DFT results

When the neutral zirconium vacancy (VZr) (site 1 of 4) in Zr4S2Se3Te3 (space group No. 156) (supercell of 48 atoms) is calculated with PBE0, the theoretical widest DOS gap near the Fermi level E_F is 1.007 eV and the theoretical gap between the highest occupied and lowest unoccupied levels is 1.007 eV.
As measured, Si3N4 (P31c) has an optical gap of 5.6 eV (powder, diffuse reflectance edge). We ran PBE0 on α-Si3N4 (space group P31c) and found that its theoretical widest DOS gap near the Fermi level E_F is 6.891 eV and its theoretical gap between the highest occupied and lowest unoccupied levels is 6.891 eV.
We ran HSEsol on a nanosheet of PbS (lead(II) sulfide) and found that its theoretical widest DOS gap near the Fermi level E_F is 2.164 eV and its theoretical gap between the highest occupied and lowest unoccupied levels is 2.164 eV.
We ran revTPSS on a neutral native gallium interstitial (Ga_i) in Ga2AlAs3 (space group No. 44) (supercell of 30 atoms) and found that its theoretical widest DOS gap near the Fermi level E_F is 0.749 eV and its theoretical gap between the highest occupied and lowest unoccupied levels is 0.000 eV.
When unstrained SiO2 (amorphous, fused silica) is measured, the band gap is 9.0 eV (298 K). We ran HSE06 on beta-cristobalite SiO2 (space group I-42d) (under +1% of biaxial strain in the (001) plane) and found that its theoretical widest DOS gap near the Fermi level E_F is 7.422 eV and its theoretical gap between the highest occupied and lowest unoccupied levels is 7.422 eV.
As measured, PbI2 (P63mc) has a band gap of 2.54 eV (nanostructure, 6 nm, 4 K, band-edge exciton photoluminescence peak wavelength). We ran PBE+D3(BJ) on Cu substituting for Pb in 4H-PbI2 (space group P63mc) (1 in 8) and found that its theoretical widest DOS gap near the Fermi level E_F is 1.970 eV and its theoretical gap between the highest occupied and lowest unoccupied levels is 0.163 eV.
When the neutral oxygen vacancy (VO) in spinel zinc gallate (supercell of 28 atoms) is calculated with HSE06@PBE, the theoretical widest DOS gap near the Fermi level E_F is 1.867 eV and the theoretical gap between the highest occupied and lowest unoccupied levels is 1.867 eV.
We ran PBE on neutral antisite tin on the germanium sublattice (SnGe) (site 3 of 3) in SnGe3Si2N8 (space group No. 6) (supercell of 28 atoms) and found that its theoretical widest DOS gap near the Fermi level E_F is 2.248 eV and its theoretical gap between the highest occupied and lowest unoccupied levels is 2.248 eV.